Calculated properties

L10 AuCu (P4/mmm, tetragonal) / DFT (PBEsol) (remark: without LO-TO splitting) / maximum zone-center phonon frequency (no LO-TO splitting) 204 cm-1
TiTaRe2 (P4mm, tetragonal) / r2SCAN meta-GGA (remark: without LO-TO splitting) / maximum zone-center phonon frequency (no LO-TO splitting) 309 cm-1
B2 IrAl (Pm-3m) / DFT (PBEsol) (remark: without LO-TO splitting) / maximum zone-center phonon frequency (no LO-TO splitting) 294 cm-1
iridium(IV) selenide (P4_2/mnm, tetragonal) / DFT (PBEsol) (remark: without LO-TO splitting) / maximum zone-center phonon frequency (no LO-TO splitting) 285 cm-1
LuOF (R-3m) / DFT (PBEsol) (remark: without LO-TO splitting) / maximum zone-center phonon frequency (no LO-TO splitting) 488 cm-1
NbRuPtAl (P4mm, tetragonal) / DFT (PBEsol) (remark: without LO-TO splitting) / maximum zone-center phonon frequency (no LO-TO splitting) 331 cm-1
Mo2CSi (P-6m2, hexagonal) / DFT (PBEsol) (remark: without LO-TO splitting) / maximum zone-center phonon frequency (no LO-TO splitting) 609 cm-1
MgZnSe2 (P3m1) / DFT-LDA (remark: without LO-TO splitting) / maximum zone-center phonon frequency (no LO-TO splitting) 300 cm-1
Rh3Pt (P-6m2, hexagonal) / PET-OMAD-S (machine-learned potential) (remark: without LO-TO splitting) / maximum zone-center phonon frequency (no LO-TO splitting) 245 cm-1
fluorite-type strontium difluoride, at 3 GPa / DFT (PBEsol) (remark: without LO-TO splitting) / maximum zone-center phonon frequency (no LO-TO splitting) 301 cm-1 [measured: SrF2 (fluorite, Fm-3m) at ambient pressure: highest zone-centre phonon 383 cm⁻¹ (300 K)]
TaRuGe (P4/nmm, tetragonal) / DFT (PBEsol) (remark: without LO-TO splitting) / maximum zone-center phonon frequency (no LO-TO splitting) 273 cm-1
zincblende aluminium arsenide, +0.75% biaxial strain in the (110) plane / r2SCAN+D3(BJ) (remark: without LO-TO splitting) / maximum zone-center phonon frequency (no LO-TO splitting) 361 cm-1 [measured: unstrained AlAs (zinc blende, F-43m): highest zone-centre phonon 363 cm⁻¹ (Raman)]
Sr2N (R-3m) / PET-OMAD-S (machine-learned potential) (remark: without LO-TO splitting) / maximum zone-center phonon frequency (no LO-TO splitting) 353 cm-1
TaRhRu2 (P4/mmm, tetragonal) / r2SCAN meta-GGA (remark: without LO-TO splitting) / maximum zone-center phonon frequency (no LO-TO splitting) 216 cm-1
2H-metallic silver, +3% uniaxial strain along [1-100] / DFT (PBEsol) (remark: without LO-TO splitting) / maximum zone-center phonon frequency (no LO-TO splitting) 178 cm-1
AgCuAl (P3m1) / DFT-LDA (remark: without LO-TO splitting) / maximum zone-center phonon frequency (no LO-TO splitting) 303 cm-1